Computed values

With DD-r2SCANH, we obtain for Rb₂YScSe₄ [P2/m] (+1.2% uniaxial strain along [001]) a calculated VBM–CBM gap of 3.09 eV. With DFT (r2SCAN), we obtain for Zr₈CuRuRh₂ [I4/mmm] a calculated VBM–CBM gap of 0.00 eV. Calculations on Ba₂AuIn₃ [Cm] (+1.5% biaxial strain in the (001) plane) with DFT-PBEsol yield a calculated VBM–CBM gap of 0.00 eV. With AM05, we obtain for BeSO4 [I-4] a calculated VBM–CBM gap of 7.15 eV. Calculations on A15 Ta₃Au with HSE12 yield a calculated VBM–CBM gap of 0.00 eV. Measurements on Ta3Au (Pm-3n) find a band gap of 0 eV (A15, a metal, no gap). With HSEsol, we obtain for La₂Cu₂GeSn [P6̄m2] a calculated VBM–CBM gap of 0.00 eV. Calculations on YSc₃O₈ [Cm] (+1.6% biaxial strain in the (010) plane) with DFT (LDA) yield a calculated VBM–CBM gap of 3.22 eV. With hybrid DFT (HSE06), we obtain for As₂Al₂N₃P [Pmm2] a calculated VBM–CBM gap of 0.00 eV. Calculations on CdP₂ [I4₁22] with hybrid DFT (HSE06) yield a calculated VBM–CBM gap of 1.38 eV. As measured, CdP2 (phase not stated) has a band gap of 1.93 eV (approximate). With r2SCAN+rVV10, we obtain for Nb2PtAl3 [P63/mmc] a calculated VBM–CBM gap of 0.00 eV. Calculations on CuC₂NH₂Br [P1̄] (+1.2% biaxial strain in the (010) plane) with HSE06+D3(BJ) yield a calculated VBM–CBM gap of 2.22 eV. Calculations on CuAu-ordered GaAlAs₂ [P4̄m2] (at 8 GPa) with DD-PBE0 yield a calculated VBM–CBM gap of 1.76 eV. Calculations on ScInN2 [R3m] (+0.75% uniaxial strain along [0001]) with PBEsol+SOC yield a calculated VBM–CBM gap of 1.18 eV. With PBEsol+DMFT, we obtain for Ta₃Ni₂ [I4/mmm] a calculated VBM–CBM gap of 0.00 eV. With hybrid DFT (HSE06), we obtain for Ti2MoAl [Ama2] a calculated VBM–CBM gap of 0.00 eV. With v2-sregTM, we obtain for In₅NP₃As [Imm2] (remark: doubtful: the gap is so narrow that the bands may be crossed or inverted) a calculated VBM–CBM gap of 0.08 eV. Calculations on V₃Ru [Cmcm] with hybrid DFT (HSE06) yield a calculated VBM–CBM gap of 0.00 eV. Calculations on Ca2CdI6 [C2/m] with HSE06+D3(BJ) yield a calculated VBM–CBM gap of 3.35 eV. With HISS, we obtain for Au₂GaAlO₄ [P6̄m2] a calculated VBM–CBM gap of 1.91 eV. Calculations on PtTiCu2 [Cmmm] with hybrid DFT (HSE06) yield a calculated VBM–CBM gap of 0.00 eV. With hybrid DFT (HSE06), we obtain for Ta₂HfC₃ [Immm] a calculated VBM–CBM gap of 0.00 eV. Calculations on Zn₂Hg₄Se₃S₃ [P1] with hybrid DFT (HSE06) yield a calculated VBM–CBM gap of 0.87 eV. Calculations on Ga₄As₂BiP [I4̄] (+0.8% biaxial strain in the (110) plane) with hybrid DFT (HSE06) yield a calculated VBM–CBM gap of 0.56 eV. Calculations on BaSe3 [P-421m] with HLE16 yield a calculated VBM–CBM gap of 1.51 eV. In experiments on it, the band gap is 1.6 eV (powder, optical absorption edge). Calculations on 2H-YCuO₂ [P6₃/mmc] with PBE0 yield a calculated VBM–CBM gap of 4.74 eV. Experimentally, YCuO2 (phase not stated) has an optical gap of 3.5 eV. Calculations on Sr2CaTe3 [P-3m1] with GW (G₀W₀@PBE) yield a calculated VBM–CBM gap of 2.87 eV. With BEEF-vdW, we obtain for Au₅Ag [Cmmm] (+0.5% uniaxial strain along [010]) a calculated VBM–CBM gap of 0.00 eV. Calculations on MnGa₂S₂Se₂ [P1] with vdW-DF-cx+U yield a calculated VBM–CBM gap of 1.81 eV. Calculations on Ti₂MoSn [Ama2] with DFT-PBEsol yield a calculated VBM–CBM gap of 0.00 eV. With LC-ωPBE, we obtain for SrAl₂Te₄ [P4/nbm] a calculated VBM–CBM gap of 6.32 eV. With HSE12+SOC, we obtain for Hg₂Zn₃S₂Te₃ [Imm2] (-2% uniaxial strain along [100]) a calculated VBM–CBM gap of 0.73 eV. With MVS, we obtain for MgCu₂GeSe₄ [I4̄2m] (+1.5% uniaxial strain along [001]) a calculated VBM–CBM gap of 1.00 eV.